Simulation summary

Formula, Space group, System, Functional, Remark, Calculated bandgap [eV], measured
LaTa2Ir2, Fmmm, -, GGA-PBEsol, -, 0.00, -
In2NP, P3m1, -, PBE0, -, 0.45, -
In2Ga2As3P, R3m, -, HSE06 hybrid DFT, -, 0.42, -
Rb2SnBrCl3I2, Fmm2, -, GW (G₀W₀@HSE06), -, 3.82, -
Na2YBiSe4, P2/m, -, DFT-LDA, -, 1.53, -
TaRh, Pmma, lattice parameters set to MoRh values, HISS, -, 0.00, "unstrained TaRh (phase not stated): band gap = 0 eV (a metal, no gap)"
GaIn3As3Sb, P3m1, -, B3PW91, "doubtful: the run may have ended in a false, metastable or unconverged electronic or spin state", 0.47, -
HfTiWPd, P4mm, -, HSE06 hybrid DFT, -, 0.00, -
Al3PAs2, P3m1, +0.8% biaxial strain in the (0001) plane, HSE06 hybrid DFT, -, 2.12, -
Co3Rh, Pm-3m, -, HSE06 hybrid DFT, -, 0.00, -
CV2, P-3m1, -, HISS, -, 0.00, "VC0.5 (alloy, orthorhombic, Pbcn): band gap = 0 eV (a metal, no gap)"
Hf6N2O, P-31m, 5 GPa, HISS, -, 0.00, -
D019 YMg3, -, -, MS0, -, 0.00, -
LuScIn4S8, C2/m, (010) in-plane biaxial strain of -1%, HSE06 hybrid DFT, -, 0.00, -
CsZnAs, C2/m, 4 GPa, HSE06 hybrid DFT, -, 1.75, -
Au2NiSn, P4/mmm, -, HSE06 hybrid DFT, -, 0.00, -
CdMgTe2, Pmm2, -, GGA-PBEsol, -, 1.38, -
BeSiBi2, I-42d, -, HSE06 hybrid DFT, -, 0.67, -
sphalerite ZnSe, -, +3.6% shear deformation between [110] and [001], HSEsol, -, 2.16, "unstrained ZnSe (F-43m): band gap = 2.58 eV (298 K, direct)"
stannite Cu2HgSnS4, -, -, mBEEF, doubtful: so small a gap may close between the k-points, 0.04, "band gap = 0.83 eV (powder, UV/Vis/NIR diffuse reflectance)"
CdTa3B8, P6/mmm, -, HSE06 hybrid DFT, -, 0.00, -
Hf2Zr2CN3, P3m1, -, HSE06 hybrid DFT, -, 0.00, -
LiNi, R-3m, lattice parameters set to MgNi values, SCAN, -, 0.00, -
YCo2Si2, I4/mmm, -, PBEsol+SOC, -, 0.00, -